With LDA, we obtain for ordered Al0.75In0.25 (Pm-3m, No. 221) (under biaxial strain of -1.5% in the (111) plane) a lowest zone-center optical phonon frequency (negative if imaginary) of 84.36 cm-1.
Calculations on Sc2GaN3 (P4/mmm, No. 123) with LDA (remark: doubtful: the gap is so narrow that the bands may be crossed or inverted) yield a calculated minimum direct band gap of 0.088 eV.
With PBEsol, we obtain for ScYAl2O6 (I-42m, No. 121) a D_calc of 4.880 g/cm^3, a mean nearest-neighbour distance of 1.936 angstrom, a lattice parameter along the a axis of 5.142 angstrom, a lattice parameter c of 7.305 angstrom and an average distance from the Sc site to its 12 nearest neighbors of 2.586 angstrom.
With revTPSS, we obtain for GaAlBN3 (P3m1, No. 156) a calculated band gap of 3.1 eV.
With PBE, we obtain for LaYAl2O6 (I-42m, No. 121) an electron effective mass m* of 0.65 m0.
Calculations on CaMg2N2 (P-3m1, No. 164) with PBE yield an electron effective mass m* of 0.21 m0.
Calculations on beta-GaN with PBEsol yield a bulk modulus K of 189 GPa. In experiments on GaN (hexagonal, P63mc), the bulk modulus is 188 GPa.
With HSEsol, we obtain for ordered Hf0.5Zr0.25Ti0.25O2 (P-42m, No. 111) (under biaxial strain of +2.4% in the (001) plane) a calculated band gap of 5.0 eV.
With rev-vdW-DF2, we obtain for SnTiSe3Te (P21/m, No. 11) an average distance from the Sn site to its 6 nearest neighbors of 2.819 angstrom.
With MACE-MPA-0 (machine-learned potential), we obtain for MnP-type NiSi (Pnma, No. 62) (under biaxial strain of -1.2% in the (001) plane) a volume of 12 Å³ per atom. When unstrained NiSi (Pnma) is measured, the volume is 12.10 Å³/atom (diffraction).
With PBE, we obtain for SnGe3Si8 (P3m1, No. 156) (-2% uniaxial strain parallel to [0001]) a mean transverse normal strain of 0.347 %.
With PET-OMat-S (machine-learned potential), we obtain for RhCu2Al6 (C2/m) (+1% uniaxial strain along [100]) a volume of 17 Å³ per atom.